[DFT-PBEsol] Ca4Po3S [Pm-3m]: theoretical minimum direct band gap = 1.387 eV
[DFT (LDA)] MgZrIrTl [F-43m, #216], constrained to the MgZrIrAl lattice: theoretical minimum direct band gap = 1.380 eV
[r2SCAN+SOC] CaB2HfO6 [R-3c, #167], -3.6% biaxial strain in (0001), no Poisson relaxation: theoretical minimum direct band gap = 5.742 eV
[DSH] Na6OSe2 [P-3m1, #164], constrained to the Na6OTe2 lattice: theoretical minimum direct band gap = 3.037 eV
[DD-RSH-CAM] CaAgI2Br [C2]: theoretical minimum direct band gap = 4.770 eV
[DFT-HSE06] Al5P2As2Sb [R3m, #160], P = 6 GPa: theoretical minimum direct band gap = 1.701 eV
[DFT-HSE06] YSc2AlN4 [R-3m, #166]: theoretical minimum direct band gap = 2.353 eV
[mBJ] Ag2CdSiSeTe3 [Cm, #8]: theoretical minimum direct band gap = 1.041 eV
[r2SCAN50] BSi2P [I-42d, #122], +2.4% uniaxial strain parallel to [100]: theoretical minimum direct band gap = 2.819 eV
[HSE06+D3] C3BrN [P2_1/m, #11], P = 2 GPa: theoretical minimum direct band gap = 4.588 eV
[DFT-r2SCAN] Cd2Zn2S3Se [Cmm2, #35], +2.4% uniaxial strain parallel to [010]: theoretical minimum direct band gap = 1.629 eV
[DFT-PBEsol] LaFCl2 [C2/c]: theoretical minimum direct band gap = 4.329 eV
[r2SCAN+D3(BJ)] AsSCl [P3m1, #156], constrained to the SbSCl lattice: theoretical minimum direct band gap = 1.620 eV
[B3LYP+SOC] In6AlAs7 [R3m, #160]: theoretical minimum direct band gap = 0.594 eV
[evGW0@r2SCAN] zinc cyanamide [R-3m, #166]: theoretical minimum direct band gap = 5.194 eV
[HISS] NaBTiO4 [I-4]: theoretical minimum direct band gap = 6.972 eV, G_VRH = 39.50 GPa, E_VRH = 99.07 GPa, C11 = 128.2 GPa, C12 = 27.34 GPa, C13 = 42.50 GPa
[OFR2] Sb2Se2Te [R3m], -1% uniaxial strain along [0001]: theoretical minimum direct band gap = 0.430 eV
[DFT (LDA)] Y6WO12 [R-3, #148], +2.4% uniaxial strain parallel to [0001]: theoretical minimum direct band gap = 3.278 eV
[mBJ] ordered In0.5Al0.5Se [Cc, #9]: theoretical minimum direct band gap = 1.045 eV
[DSH] GaAl2N3 [Cmc2_1, #36]: theoretical minimum direct band gap = 5.404 eV; vs experiment: GaAl2N3 (alloy, P63mc): band gap = 4.87 eV (film, optical transmittance and reflectance)
[DFT-r2SCAN] B4P3Sb [Amm2, #38]: theoretical minimum direct band gap = 0.729 eV
[DD-PBE0] BeCdO2 [I-42d, #122], +1% uniaxial strain parallel to [100]: theoretical minimum direct band gap = 3.293 eV
[DD-RSH-CAM] hexagonal boron nitride, P = 4 GPa: theoretical minimum direct band gap = 6.779 eV; vs experiment: BN (hexagonal (layered), P63/mmc): smallest direct gap = 6.42 eV (film, 300 K, photocurrent excitation spectroscopy)
[DD-RSH-CAM] SrYScTe4 [P2/m, #10], +2.4% biaxial strain in (001), no Poisson relaxation: theoretical minimum direct band gap = 1.689 eV